MACE-MPA-0 (machine-learned potential) gives Mn3Co3Sn2 [P-4m2] (-0.8% isotropic strain within the (001) plane) a strain energy per atom of 0.992 meV atom⁻¹ and a mean in-plane stress σ∥ (positive = tensile) of -1.442 GPa.

LDA predicts that Co3NiSiPb [P3m1] has a calculated electronic band gap of 0.00 eV.

PBEsol predicts that Li4NCl [R-3m] (-3% biaxial strain in the (0001) plane, other dimensions held) (remark: doubtful) has a directionally averaged hole effective mass (harmonic mean) of 0.982 m₀.

PBEsol gives TaTiSi2 [Cmmm] (remark: without LO-TO splitting) an ω_max(Γ) of 381 1/cm.

MACE-MPA-0 (machine-learned potential) gives Ca2BiTaO6 [P4/mmm] (remark: without LO-TO splitting) an ω_max(Γ) of 789 1/cm.

LDA+U predicts that CuSe2NbO7 [Cmcm] has a directionally averaged hole effective mass (harmonic mean) of 2.258 m₀.

LDA gives PdNiGeSi [Pm] a mean bond length between the Pd site and its 10 nearest neighbours of 2.626 angstrom.

PET-MAD-S 1.6 (machine-learned potential) predicts that SnPb2S3 [Immm] has a formation enthalpy of -0.61 eV/atom.

r2SCAN+D3(BJ) predicts that arsenic trichloride [P2_12_12_1] ([001] axis strained uniaxially by -1%) has a unit cell dimension a of 4.166 angstrom, a b-axis lattice constant of 9.418 angstrom, a unit cell dimension c of 11.21 angstrom, a theoretical density of 2.738 g/cm³, a mean distance to the closest neighbouring atom of 2.191 angstrom and a minimum first-shell coordination distance d_min of Cl of 2.188 angstrom. Measurements on AsCl3 (P212121) find a = 4.296 Å (221 K, X-ray diffraction, on the paper's own axes).

PET-OMat-S (machine-learned potential) gives V6SnSb [Pm-3] (+2% isotropic strain within the (110) plane) a strain energy per atom of 7.034 meV atom⁻¹ and a mean in-plane stress σ∥ (positive = tensile) of 3.824 GPa.

PBE gives magnesium ferrite [Cmcm] (remark: doubtful) a unit cell dimension c of 9.840 angstrom.

PBE gives rock-salt RbI [Fm-3m] a volume of 52.5 Å^3/atom. When it is measured, the volume is 49.21 Å³/atom (diffraction).

r²SCAN predicts that In2Ga2Al3Sb7 [I-4m2] has an effective mass of electrons of 0.06 m₀.

r²SCAN predicts that karrooite (MgTi2O5) [Cmcm] has a maximum distance from O to its first-shell neighbors of 2.195 angstrom.

HSEsol predicts that Mg3ZnO4 [Cmmm] has a calculated electronic band gap of 5.18 eV.

LDA gives Sn5GeSi4 [Imm2] a volume of 26.4 Å^3/atom.

PBE predicts that In2GaAlO6 [P-6m2] (+3% shear, axes [0001] and [11-20]) has an effective mass of electrons of 0.22 m₀.

MS2 predicts that Na2CuInP2 [P-4m2] has a volume of 19.5 Å^3/atom.

LDA predicts that zinc metastannate [R32] (-3.6% isotropic strain within the (0001) plane) has a directionally averaged hole effective mass (harmonic mean) of 1.469 m₀.

PBE gives BC8 tin (remark: doubtful) an electronic density of states near the Fermi level (within about 0.2 eV) of 0.318 states/eV per atom.

PBE gives K2Ag2SeTe [P4mm] (+2% isotropic strain within the (001) plane) a strain energy per atom of 2.589 meV atom⁻¹ and a mean in-plane stress σ∥ (positive = tensile) of 0.669 GPa.

HSE03 predicts that CdZnO2 [P-4m2] has a calculated lowest direct bandgap of 1.252 eV.

GLLB-SC gives Al2Ga2PSb3 [Amm2] (under 1.5 GPa) a calculated lowest direct bandgap of 0.693 eV.

PBE+U predicts that V3O7F [Cmmm] has a volume of 10.6 Å^3/atom.